{"formula": "potassium oxide", "sg": "P-62m, No. 189", "xc": "r2SCAN", "net magnetic moment μ [μ_B/atom]": 0.00}
{"formula": "InSnCl3", "sg": "Cmc21, No. 36", "xc": "HSE06", "calculated electronic band gap [eV]": 2.51}
{"formula": "Ba2SnSbO6", "sg": "Fm-3m", "xc": "r²SCAN, from the optical spectrum", "intraband plasma frequency [eV]": 3.66}
{"formula": "tungsten trioxide", "sg": "I4mm, No. 107", "xc": "r²SCAN+rVV10", "net magnetic moment μ [μ_B/atom]": 0.00}
{"formula": "HgBr2", "sg": "R-3m", "xc": "r2SCAN", "V/N [Å3/atom]": 33.8, "experiment": "HgBr2 (Cmc21): volume = 32.73 Å³/atom (diffraction)"}
{"formula": "CsHgScTe3", "sg": "Cmcm", "xc": "r2SCAN", "optical permittivity ε_opt": 7.71, "frequency of the lowest-lying optic mode at the zone centre [cm-1]": 27, "wavenumber of the highest vibrational mode at the Brillouin zone center with TO–LO splitting [cm-1]": 222, "average frequency ω_avg of the polar lattice vibrations [cm-1]": 67}
{"formula": "Lu3ScPb2Te2", "sg": "R3m, No. 160", "xc": "PBEsol", "logarithmically averaged phonon energy ħω_log [meV]": 10.4, "electron–phonon coupling constant times mean square phonon energy [meV²]": 34}
{"formula": "ScSn5", "sg": "Cmcm", "xc": "PBEsol", "net magnetic moment μ [μ_B/atom]": 0.00}
{"formula": "tin tungstate", "sg": "P21/c, No. 14", "xc": "r2SCAN", "heat of formation [eV per atom]": -2.00, "experiment": "SnWO4 (phase not stated): formation enthalpy = -1163 kJ/mol (298 K)"}
{"formula": "Rb4BeP2", "sg": "R-3m, No. 166", "xc": "PET-OMAD, Reuss's bound at 300 K (on a structure that the potential relaxed and DFT didn't)", "MLFF Reuss bound on the bulk modulus at T = 300 K [GPa]": 14}
{"formula": "MgNi2Be4", "sg": "I4/mmm, No. 139", "xc": "r2SCAN", "V/N [Å3/atom]": 10.1}
{"formula": "β-indium monoselenide", "xc": "r²SCAN+rVV10", "heat of formation [eV per atom]": -0.65, "experiment": "InSe (phase not stated): formation enthalpy = -118 kJ/mol (298.15 K)"}
{"formula": "CsCuO2", "sg": "Cmcm, No. 63", "xc": "r²SCAN+rVV10", "heat of formation [eV per atom]": -1.17}
{"formula": "BiSnSbO6", "sg": "P312, No. 149", "xc": "HSE06", "calculated electronic band gap [eV]": 3.49, "experiment": "BiSnSbO6 (cubic pyrochlore, Fd-3m): band gap = 2.83 eV (powder, UV-vis diffuse reflectance)"}
{"formula": "Ru4CuGa3", "sg": "Im-3m, No. 229", "xc": "PBE", "net magnetic moment μ [μ_B/atom]": 0.00}
{"formula": "K2AuAs", "sg": "Cmcm, No. 63", "xc": "r²SCAN+rVV10", "heat of formation [eV per atom]": -0.60}
{"formula": "KGeBr3", "sg": "R3c", "xc": "evGW0", "calculated electronic band gap [eV]": 3.22}
{"formula": "aluminum vanadate", "sg": "C2/m, No. 12", "xc": "r²SCAN+rVV10", "crystal density [g/cm³]": 3.73, "E_hull (compound itself excluded from the hull) [meV per atom]": -28, "cohesive energy [eV per atom]": 6.24}
{"formula": "K2RuPbH6", "sg": "Fm-3m, No. 225", "xc": "r²SCAN+rVV10", "crystal density [g/cm³]": 5.02, "E_hull (compound itself excluded from the hull) [meV per atom]": 146, "cohesive energy [eV per atom]": 2.67}
{"formula": "ScIrH3", "sg": "Cmcm", "xc": "r2SCAN", "net magnetic moment μ [μ_B/atom]": 0.00}
{"formula": "BaCu2O2", "sg": "I41/amd, No. 141", "xc": "r2SCAN", "heat of formation [eV per atom]": -1.50}
{"formula": "zirconium diselenide", "sg": "P-3m1, No. 164", "xc": "a calculation of effective masses (r²SCAN on HSE06+D3's structure, without spin-orbit coupling)", "average effective mass of holes [m_e]": 0.39, "conduction-band density of states effective mass [m_e]": 1.42, "lightest principal electron mass [m_e]": 0.39, "heaviest principal electron mass [m_e]": 1.00, "splitting between the lowest and next conduction bands at the conduction band minimum [eV]": 2.53, "valence-band DOS effective mass [m_e]": 0.74}
{"formula": "VMo2P", "sg": "I-42m, No. 121", "xc": "r²SCAN, from the Fermi surface", "average Drude plasma frequency [eV]": 2.21}
{"formula": "W4CrSiB2", "sg": "I4/mcm, No. 140", "xc": "PBEsol", "heat of formation [eV per atom]": -0.38}
{"formula": "GaSiAsS", "sg": "P-6m2, No. 187", "xc": "HSE06", "calculated electronic band gap [eV]": 1.62}
{"formula": "lanthanum hexaboride", "sg": "Pm-3m, No. 221", "xc": "r2SCAN", "heat of formation [eV per atom]": -0.63, "experiment": "formation enthalpy = -400.4 kJ/mol (298 K, solution calorimetry in Pt)"}
{"formula": "CsCu2I3", "sg": "Cmcm, No. 63", "xc": "a calculation of effective masses (r²SCAN on HSE06's structure, without spin-orbit coupling)", "average effective mass of holes [m_e]": 7.96, "conduction-band density of states effective mass [m_e]": 0.29, "lightest principal electron mass [m_e]": 0.29, "heaviest principal electron mass [m_e]": 0.32, "splitting between the lowest and next conduction bands at the conduction band minimum [eV]": 0.67, "valence-band DOS effective mass [m_e]": 5.49}
{"formula": "LiHf2N3", "sg": "Cmce, No. 64", "xc": "HSE06", "V/N [Å3/atom]": 14.5}
{"formula": "Ca2ZnGa2", "sg": "Cmcm, No. 63", "xc": "r2SCAN", "crystal density [g/cm³]": 4.12, "E_hull (compound itself excluded from the hull) [meV per atom]": 24, "cohesive energy [eV per atom]": 2.74, "D(EF) [per eV per atom]": 0.36}
{"formula": "BiSbOS2", "sg": "P21/m, No. 11", "xc": "r²SCAN+rVV10, averaged at 300 K", "average effective mass of holes [m_e]": 0.22}
{"formula": "LiMgPdSi", "sg": "F-43m, No. 216", "xc": "r2SCAN", "heat of formation [eV per atom]": -0.52}
{"formula": "ScAl3O3N2", "sg": "R3m, No. 160", "xc": "r2SCAN", "heat of formation [eV per atom]": -2.66}